cubic BaF2 was studied in HSE03, where its calculated bandgap energy equals 8.54 eV. Experiment gives it a band gap of 10.5 eV. orthorhombic Li2PdO2 (Immm) (uniaxial strain ∥ [010]: -0.75%) was studied in r2SCAN+rVV10, where its energy relative to the unstrained structure equals 0.342 meV/atom and its uniaxial tensile stress (negative in compression) equals -1.033 GPa. trigonal Al4NbC4 (P-3m1) was studied in SevenNet-0 (machine-learned potential), where its bulk modulus B equals 177 GPa. Within PBE, MnFeNi2 (C2/m) (+2% uniaxial strain along [100], other dimensions held) (remark: not the ground state) is found to have a mean NN distance of 2.501 Å, a shortest Mn–neighbor distance in the first coordination shell of 2.503 Å and a maximum first-shell bond length around manganese of 2.567 Å. Within r2SCAN, cubic Sc4Co7Ge6 (Im-3m) (under uniaxial strain of +1.6% in the [111] direction, other dimensions fixed) is found to have a near-Fermi-level density of states (DOS, window half-width ≈ 0.4 eV) of 0.556 states/eV per atom, an energy relative to the unstrained structure of 3.233 meV/atom and a uniaxial tensile stress (negative in compression) of 4.579 GPa. SnGe (F-43m) (+3% biaxial strain in the (001) plane) was studied in SCAN, where its volume equals 29.7 A^3/atom. Within PBE+D3(BJ), trigonal HfSn2S5Se (P3m1) is found to have a hole effective mass m_h* harmonically averaged over directions of 0.573 m_e. orthorhombic Sn3Ge3Pb4 (Imm2) was studied in PBE, where its mass density equals 6.583 g/cc, its mean NN distance equals 2.793 Å, its a-axis length equals 4.551 Å, its b lattice parameter equals 4.605 Å, its unit-cell edge length c equals 33.77 Å and its Pb-site bond length averaged over the 4 nearest neighbours equals 2.947 Å. Within PET-OMat-S (machine-learned potential), tetragonal SnO2 (P42/nmc) is found to have a volume of 11.9 A^3/atom. Experiment gives SnO2 (P42/mnm) a volume of 11.92 Å³/atom (diffraction). Within PBEsol, tetragonal AgNiCuAl (P4mm) is found to have a formation energy from the elements of -0.20 eV/atom. monoclinic Co2Ni2SiGe3 (Pm) was studied in PET-OMat-S (machine-learned potential), where its bulk modulus B equals 154 GPa. Within r2SCANh+D4, Ag2GaAlS4 (I-4) (+2.4% biaxial strain in the (001) plane) is found to have a calculated minimum direct band gap of 2.646 eV.